crystal  symmetry  experiment  functional  electronic band gap at the r2SCAN+SOC level [eV]
Ba3V2S8  R-3m  -  r²SCAN + spin-orbit coupling  1.48
SrZrO3 (strontium zirconium trioxide)  R-3  -  r²SCAN + spin-orbit coupling  5.37
C5H3Br2N  Pnma  -  r²SCAN + spin-orbit coupling  3.70
C12H9Br2O4P  Pc  -  r²SCAN + spin-orbit coupling  4.23
Li3PaBr8  R-3m  -  r²SCAN + spin-orbit coupling  1.23
(N2H5)2(C6O4Cl2)  P21/c  -  r²SCAN + spin-orbit coupling  1.67
K2LuIO6  Fm-3m  -  r²SCAN + spin-orbit coupling  2.87
C10H10AuClN2S2  C2/c  -  r²SCAN + spin-orbit coupling  2.36
thomsenolite (NaCaAlF6·H2O)  -  -  r²SCAN + spin-orbit coupling  7.77
BaF4  P2_1/m  -  r²SCAN + spin-orbit coupling  2.09
BaAuScTe3  Pnma  -  r²SCAN + spin-orbit coupling  0.40
CaThCl6  R-3  -  r²SCAN + spin-orbit coupling  5.04
Zn2NBr  Pna2_1  band gap = 3.28 eV  r²SCAN + spin-orbit coupling  2.51
MgHPO3·6H2O  R3  -  r²SCAN + spin-orbit coupling  6.36
Pb4Ti2Ta2O13  Imm2  -  r²SCAN + spin-orbit coupling  1.86
C11H10AuCl4N  P-1  -  r²SCAN + spin-orbit coupling  1.14
C12H8Cl2N2O5  P-1  -  r²SCAN + spin-orbit coupling  1.61
C15H8F5NO3  P21  -  r²SCAN + spin-orbit coupling  3.60
C8H16N2O6  P2_1/c  -  r²SCAN + spin-orbit coupling  3.42
Fr2LiRh3F12  R-3m  -  r²SCAN + spin-orbit coupling  1.47
Ba3SrMg2Si4O14  Cm  -  r²SCAN + spin-orbit coupling  5.21
C6H8O6  P2_1  -  r²SCAN + spin-orbit coupling  4.86
BaY2GeN4  Cmcm  -  r²SCAN + spin-orbit coupling  1.21
Ba2SrWO6  C2/m  -  r²SCAN + spin-orbit coupling  3.30
NaSrI2Br  P2_1/m  -  r²SCAN + spin-orbit coupling  4.14
Cs2ZnRu(CN)6  Fm-3m  -  r²SCAN + spin-orbit coupling  4.88
NaMg4Bi3  R-3m  -  r²SCAN + spin-orbit coupling  0.00
Na4CaP6O18  C2/c  -  r²SCAN + spin-orbit coupling  6.21
C4H2N5NaO  P2_1/c  -  r²SCAN + spin-orbit coupling  4.19
C2H12F6N2Si  C2/c  -  r²SCAN + spin-orbit coupling  7.79
Ba2HfP2N6  R-3m  -  r²SCAN + spin-orbit coupling  1.59
Sr3La2UAs6  C2/m  -  r²SCAN + spin-orbit coupling  0.53